Simulation summary

crystal	space group	system	functional	volume [Å³ per atom]	experimental value
In4PAs2Sb	Pmm2	-	PET-OMat-S (machine-learned potential)	30.4	-
Sr3HfRuO7	I4mm	+1.6% biaxial strain in the (001) plane	MACE-MPA-0 (machine-learned potential)	14.6	-
ordered In$_{0.5}$Ga$_{0.5}$	No. 39	-	GGA-PBE	25.3	-
Hf$_{4}$CoCu	No. 12	uniaxially strained by +0.75% along [010]	MACE-MPA-0 (machine-learned potential)	18.3	-
cubic HfO$_{2}$	-	-	GGA-PBE	11.0	volume = 11.15 Å³/atom (diffraction)
PbZnI$_{4}$	No. 156	+1.2% (0001) biaxial strain	CHGNet 0.3.0+D3(BJ) (machine-learned potential)	36.1	-
TmCo2Si	Pnma, orthorhombic	-	GGA-PBE	14.5	-
EuB$_{2}$S$_{4}$	No. 14	-	PBE+U	19.1	volume = 18.42 Å³/atom (diffraction)
Fe$_{2}$PtNi	No. 47	+1.5% (010) biaxial strain	EAM (force field)	11.8	-
ZrScAuGa	F-43m	-	GGA-PBEsol	18.9	-
MoSSe	P-6m2	-	SevenNet-0+D3(BJ) (machine-learned potential)	18.6	-
HfVO$_{4}$	No. 65	-3% (001) biaxial strain	GGA-PBEsol	10.7	-